DFT results

* Ca₃Si₅Ge [#146]: PET-OMat-S (machine-learned potential) transverse speed of sound in a polycrystal 3.575 km/s, elastic Debye temperature 422.6 K
* In₃GaSe₃Te, ultrathin sheet: HSE06 calculated band gap 2.32 eV
* Sb₄S₃SeTe₂, ultrathin sheet: PBEsol+D3 (remark: doubtful) ionization potential 5.15 eV
* In₂Ga₅P₅As₂ [#8], S replacing As (SAs) (site 2 of 2), 1 in every 6 substituted: PBE (remark: doubtful) substitution energy 0.27 eV
* rock-salt PbTe, neutral Te vacancy (VTe), 32 atoms per supercell: HSE06@PBE calculated widest gap near the Fermi level 0.351 eV, calculated gap between filled and empty levels 0.351 eV [measured: undoped PbTe (Fm-3m): band gap = 0.29 eV (powder, diffuse reflectance)]
* InCu₃O₂ [#166], (0001) surface plane, 9.8 Å thin film: PBE+U+D3(BJ) electron affinity 3.99 eV
* MgPbSSe [#160], (112̄0) surface plane, 4.0 Å thin film: PBE0@PBE calculated smallest direct gap 4.188 eV
* ZrTiSi₄ [#22], (110) surface plane, 4.2 Å thin film: LDA work function 3.81 eV
* matlockite-type BaFCl [#129]: GLLB-SC hole mass (harmonic mean over directions) 1.809 m_e
* Ga3AlP2As2 [P3m1]: PBEsol lattice constant a 3.918 Å, lattice constant c 12.90 Å
* Ti₂CoAuGe₂ [#31], (100) surface plane, 3.8 Å thin film: MACE-MPA-0 (machine-learned potential) surface energy 1.39 J/m²
* GeSi3O8 [Cmmm], neutral O vacancy (site 3 of 3), 24-atom cell, from the pure elements: PBE+D3(BJ) (remark: doubtful: it includes the strain energy of another functional's geometry) defect formation energy 4.77 eV
* Ge₃Si₁₃ [#6], neutral Ge antisite on the Si site (GeSi) (site 12 of 13), 32-atom cell, Si-rich growth conditions: PBE defect formation energy -0.04 eV
* Li3AuS2 [Ibam], (010) surface, 5.6 Å film: GLLB-SC calculated band gap 4.86 eV
* InGa₂AlSb₄ [#156]: PET-MAD-S 1.6+D3(BJ) (machine-learned potential) (remark: without LO-TO splitting) top optical phonon 322 cm⁻¹
* tetragonal PtS, neutral S vacancy (VS), -0.75% biaxial (001) strain, 32-atom supercell, S-rich conditions: PBEsol defect formation energy 3.68 eV
* SrTe, (001)-oriented slab, roughly 13 Å in thickness, outermost Sr sites occupied by Ba: HSE06@PBE calculated smallest direct gap 2.339 eV
* Mg2Cd [Cmcm], Pb substituting for Mg (next to 6 Cd and 6 Mg), 1 in 24: PBE (remark: doubtful) density of states within about 0.4 eV of the Fermi level 0.333 states/eV per atom
* calcite-type LuBO₃: PBE0@PBE calculated widest gap near the Fermi level 7.884 eV, calculated gap between filled and empty levels 7.884 eV
* 1T-Sc₂CCl₂, ultrathin sheet, 3-layer slab: HSEsol ionization potential 6.42 eV
* WMoTe₄ [#59], ultrathin sheet, number of layers: 1: r2SCAN electron affinity 3.69 eV
* Cs3La2LuS6 [C2/m]: PBEsol hole mass (harmonic mean over directions) 0.683 m_e, shear modulus (Hill average) 23.37 GPa, Young's modulus (Hill average) 59.19 GPa, highest zone-centre vibration of the computed cell 252.2 cm⁻¹, energy of mixing from CsLuS2 and CsLaS2 in the R-3m structure 10.76 meV/atom, Poisson's ratio (Hill average) 0.266
* ZrTiO₄ [#51], (100) surface plane, 7.8 Å thin film: r2SCAN+rVV10 surface energy 1.00 J/m²
* ε-Ti₂N, (100) surface plane, 12.3 Å thin film: PBEsol work function 3.33 eV